Within DFT-PBEsol, tetragonal GdPt3Ge [P4mm] is found to have an average DOS within approximately ±0.2 eV of the Fermi level of 0.459 states/eV per atom, a spin polarisation near the Fermi level of -8.36 %, a Hill-averaged shear modulus G_H of 55.37 GPa, an E_Hill of 146.0 GPa, an elastic constant C11 of 216.6 GPa and an elastic constant C12 of 102.3 GPa.
Within PBEsol+SOC, Pt2Si3 [P-3m1] (on the lattice of Pt2Al3) is found to have an average DOS within approximately ±0.2 eV of the Fermi level of 0.436 states/eV per atom.
Within DFT-r2SCAN, orthorhombic Zr3Ti2Si3 [Cmcm] is found to have an average DOS within approximately ±0.4 eV of the Fermi level of 0.784 states/eV per atom.
orthorhombic CI3F [Pnma] (at a pressure of 4.5 GPa) was studied in rVV10 (remark: doubtful), where its average electron effective mass equals 1.07 m_e.
trigonal ZnPbSeTe [P3m1] was studied in DFT-PBEsol, where its average electron effective mass equals 0.42 m_e.
LiCrS2 [C2/m] was studied in optB88-vdW (remark: doubtful: it includes the strain energy of another functional's geometry), where its E_f equals -1.18 eV per atom.
Within DFT-HSE06, Cu6SnMoS8 [F-43m] (at 8 GPa) is found to have a computed E_g^dir of 1.980 eV and a harmonic average of the effective mass of holes over crystal directions of 0.522 m_e.
Within OFR2, orthorhombic Zr3PbO [Cmcm] is found to have a computed bandgap of 0.00 eV.
Within DFT-PBEsol, orthorhombic Cu2CoGaSe4 [Fmm2] (uud spin arrangement) is found to have a ⟨d_NN⟩ of 2.340 Å.
Within DFT-PBEsol, tetragonal Ti2RuNiBi2 [I-42d] (-0.8% isotropic strain within the (001) plane) is found to have a harmonic average of the effective mass of holes over crystal directions of 0.731 m_e, an E_strain of 1.676 meV/atom and a ⟨σ_∥⟩ (tension positive) of -1.781 GPa.
Within DFT-HSE06, MnB2 [P6/mmm] (-1.2% uniaxial strain along [0001]) is found to have a computed bandgap of 0.00 eV. Measurements on unstrained MnB2 (P6/mmm) find a band gap of 0 eV (a metal, no gap).
Within r²SCAN+D3(BJ), rhombohedral Bi2Se2Te [R3m] (+3% isotropic strain within the (0001) plane) is found to have a mean atomic volume of 31.6 Å3/atom. Measurements on unstrained Bi2Se2Te (R-3m) find a volume of 29.43 Å³/atom (diffraction).
Within DFT-PBEsol, orthorhombic Rb2PdPtO4 [Amm2] (+2.4% isotropic strain within the (100) plane) is found to have an average DOS within approximately ±0.2 eV of the Fermi level of 0.799 states/eV per atom, an E_strain of 3.446 meV/atom and a ⟨σ_∥⟩ (tension positive) of 1.240 GPa.
MgAsP [C222] was studied in DFT-r2SCAN, where its median optical transition energy E_med equals 4.383 eV.
tetragonal Hf2Ni2AlAs [I-42d] ([001] axis strained uniaxially by +1%) was studied in r²SCAN+rVV10 (remark: doubtful), where its average electron effective mass equals 0.53 m_e.
Within PET-OMat-S (machine-learned potential), rhombohedral BaCa2Cu2Ga2 [R-3m] is found to have a B_0 of 33 GPa.
Within r²SCAN+D3(BJ)-ATM, monoclinic C4H9NO4Se [Pc] (at a pressure of 1.5 GPa) is found to have a harmonic average of the effective mass of holes over crystal directions of 1.814 m_e.
Within r²SCAN+D4, rhombohedral AgAu3Al4O8 [R-3m] is found to have an E_f of -2.16 eV per atom.
Within DFT-HSE06, tetragonal Co2Pt4AuCu [P4mm] is found to have a computed bandgap of 0.00 eV.
Within DFT-r2SCAN, tetragonal RuCoCuAl [P4mm] ([001]–[110] shear strain: +1.5%) is found to have a total magnetic moment per atom of 0.55 μ_B/atom.
Within revTPSS, hexagonal CuZnAs [P63mc] (remark: doubtful: it includes the strain energy of another functional's geometry) is found to have an E_f of 0.04 eV per atom.
Within DFT-r2SCAN, trigonal Ni2Pd4Cu3In3 [P3m1] (at a pressure of 3 GPa) is found to have a mean atomic volume of 14.4 Å3/atom.
tetragonal Cu9In2Ge [I4/mmm] (I4/mmm site ordering, fraction of unlike pairs = 67%) was studied in DFT-r2SCAN, where its mean atomic volume equals 13.3 Å3/atom.
tetragonal HfZr2In [P4/mmm] was studied in DFT-r2SCAN, where its lattice constant a equals 4.453 Å, its cell parameter along the c axis equals 4.436 Å, its calculated density equals 8.982 g/cm³ and its ⟨d_NN⟩ equals 3.143 Å.
Within PET-OMat-S (machine-learned potential), tetragonal NaBaCdBi [P4/nmm] is found to have a mean atomic volume of 34.9 Å3/atom.
Within DFT (LDA), rhombohedral CB4Cl6O [R3m] ([11-20]–[0001] shear strain: +4.5%) (remark: doubtful: the result may have an error that comes from the set-up or the analysis) is found to have a harmonic average of the effective mass of holes over crystal directions of 5.018 m_e.
Within DFT-PBEsol, tetragonal Nb5Mo3 [P4/mmm] is found to have a reflectance at 589 nm of 58.32 %, an index of refraction at 193 nm of 0.932 and an imaginary refractive index (193 nm) of 2.905.
Within DFT-HSE06, B2 IrAl ([001] axis strained uniaxially by -0.75%) is found to have a mean atomic volume of 13.3 Å3/atom.
Within DFT-r2SCAN, orthorhombic MgNiO2 [Pmmm] is found to have a largest single-site spin moment (m_max) of 1.532 μ_B.
orthorhombic PtSbSe [Pmn21] was studied in WC (remark: doubtful: it includes the strain energy of another functional's geometry), where its E_f equals -0.43 eV per atom.
RuAgCu2 [P2/m] (+3.6% biaxial strain in the (001) plane) was studied in PET-OMat-S (machine-learned potential), where its E_strain equals 31.64 meV/atom and its ⟨σ_∥⟩ (tension positive) equals 9.249 GPa.
hexagonal YPd2Mg3 [P6/mmm] was studied in DFT-PBEsol, where its elastic constant C33 equals 145.8 GPa, its elastic constant C44 equals 41.98 GPa, its VRH Poisson's ratio equals 0.297, its longitudinal acoustic velocity (polycrystalline average) equals 4.835 km/s, its shear sound speed (polycrystalline) equals 2.599 km/s and its elastic-constant Debye temperature T_D equals 320.6 K.